First-principles data

In4NPSbAs (I-4) | DFT-r2SCAN | calculated density: 5.768 g/cc | average nearest-neighbour interatomic distance: 2.381 angstrom | lattice parameter a: 5.923 angstrom | unit-cell parameter c: 11.50 angstrom | average distance between As and its 4 nearest neighbours: 2.646 angstrom | average distance between Sb and its 4 nearest neighbours: 2.811 angstrom
ordered AlP0.5As0.5 (P-4m2), at 2 GPa | DFT-r2SCAN | dilatation ΔV/V: -2.257 %
Li2MgHgF6 (lithium magnesium mercury fluoride) (R3) | DFT-r2SCAN | εs: 8.7
RbIrS2 (R-3m) | DFT-PBEsol | electron effective mass: 0.35 mₑ
V6PdSi (vanadium palladium silicide) (Pm-3) | DFT-r2SCAN | incompressibility: 210 GPa
In2Au4SbBi (Fmmm) | PET-OMat-S (machine-learned potential) | cell volume per atom: 24.5 A^3/atom
TiAs2O6Cl2 (P-3) | SevenNet-l3i5+D3(BJ) (machine-learned potential) | highest zone-center phonon frequency of the computed cell: 895.5 cm-1
Cs2GeP2 (Ibam), -3.6% biaxial strain in the (100) plane, other dimensions held | DFT-r2SCAN | computed lowest direct bandgap: 1.884 eV
SnPb2S2I2 (C2/m) | HISS | hole effective mass mh* harmonically averaged over directions: 0.275 mₑ | alloy formation enthalpy from the C2/m parent compounds Pb3S2I2 and Sn3S2I2: 12.27 meV/atom
CsBe2BO3F2 (R32) | DFT-PBEsol | computed lowest direct bandgap: 6.087 eV; vs experiment: optical gap = 8.23 eV (UV absorption edge)
Y3AlN (yttrium aluminum nitride) (Pm-3m) | DFT-HSE06 | computed energy band gap: 0.00 eV
Rb2SnZn2Te4 (rubidium tin zinc telluride) (C2/m) | PBEsol+U | hole effective mass mh* harmonically averaged over directions: 0.554 mₑ
Hf2TaSe3Te3 (P3m1) | r2SCAN+D3(BJ) | lowest optical phonon frequency at Γ (imaginary shown as negative): 17.80 cm-1
FrTlIBr (P2/m) | DFT-PBEsol | polycrystalline shear modulus in the Voigt-Reuss-Hill approximation: 5.61 GPa | VRH-averaged elastic modulus E: 14.92 GPa | highest zone-center phonon frequency of the computed cell: 76.37 cm-1 | alloy formation enthalpy from the R-3m parent compounds FrTlBr2 and FrTlI2: 15.41 meV/atom | Poisson's ratio (Hill): 0.329 | polycrystalline longitudinal sound velocity: 1.955 km/s
intermetallic ZnLaPtAu (R3m) | DFT-r2SCAN | basal-plane ρe-ph at 300 K: 15.01 μΩ cm | ρc (phonon-limited, 300 K): 31.94 μΩ cm | total EPC strength λ: 0.388 | electron MFP at 300 K: 8.404 nm
intermetallic LuZr3Al8 (P3m1) | N12 | cell volume per atom: 17.8 A^3/atom